Computed values

Task: estimate the DFT (r2SCAN) result for GdHTe [P-6m2].
Answer: crystallographic density Dx 7.86 g/cc, ΔE vs. competing phases -112 meV/atom and atomization energy per atom 4.21 eV/atom

Q: What does r2SCAN+rVV10 give for geikielite (magnesium titanate) [R-3]?
A: The net magnetization is 0.00 μ_B/atom.

Q: What does VASP (PBEsol with hybrid band edges) give for 650 °C-grown Si with 10^20.02/cm³ B doping?
A: The log10 p (cm^-3) is 20.02, the acceptor binding energy is 0.0274 eV, the log10 of the solubility limit in cm⁻³ is 18.58 and the supersaturation (μ − μ_sat) is 0.544 eV.

Q: What does DFT (r2SCAN) give for Sc5Si6 [Cmmm]?
A: The atomic volume is 17.8 Å³ per atom.

Q: What does HSE06+D3 give for Nb₆Mo₃O₃₈Se₆ [C2]?
A: The atomic volume is 14.0 Å³ per atom.

Q: What does DD-r2SCANH with spin-orbit coupling give for Ba₃(AsO₄)₂ (barium arsenate) [R-3m]?
A: The difference between the lowest direct and fundamental band gaps (E_dir − Eg) in DD-r2SCANH is 0.21 eV.

Task: estimate the HSE (33% exact exchange) defect and phase energies in mass action result for ZnSe grown at 1000 °C with anion share 1, incorporating 44% ZnS and 10^17 sodium atoms per cm³.
Answer: supersaturation (μ − μ_sat) -0.0430 eV

Task: estimate the VASP (HSE06 on PBE+U geometries) result for the Na–O pair in the 25 nm Al₉Ga₈In₁₉N₃₆ layer.
Answer: trap energy measured from the top of the valence band 1.107 eV, nonradiative electron capture barrier 0.0553 eV and log10 of the trap-assisted (SRH) recombination lifetime -9.06 s

Task: estimate the hybrid DFT (HSE06) result for Cs₆LaScAs₄O₁₆ [Pm].
Answer: calculated minimum vertical gap between the valence and conduction bands 5.67 eV

Q: What does DFT (r2SCAN) give for a (0001)-oriented GaPt₅ surface [P6₃/mcm]?
A: The surface energy is 1.50 J m⁻².

Q: What does DFT (PBEsol) give for Ge₂SiO₆ [C2] (compare: mixture)?
A: The PBEsol equilibrium volume is 13.32 Å³ per atom and the formation energy calculated with the PBEsol functional is -2.046 eV/atom.

Task: estimate the DFT (r2SCAN) result for scheelite-type samarium vanadate.
Answer: incompressibility 152 GPa
Experiment gives SmVO4 (I41/a) a bulk modulus of 133 GPa (powder, high-pressure XRD in methanol-ethanol-water).

Task: estimate the DFT (PBE) result for hydrogen in molybdenum with 3000 ppm of titanium at −0.8 GPa and 60°C (remark: positive pressure is hydrostatic tension).
Answer: trap binding energy Eb 0.207 eV

Q: What does DFT (r2SCAN) give for KMoO2(PO4) [Fddd]?
A: The net magnetization is 0.00 μ_B/atom.

Q: What does DFT (r2SCAN) give for the (10-14) surface of La2SF4 [R-3m]?
A: The surface energy is 0.70 J m⁻².

Q: What does r2SCAN+rVV10 give for InNaSi₂O₆ [C2/c]?
A: The calculated energy band gap is 4.52 eV.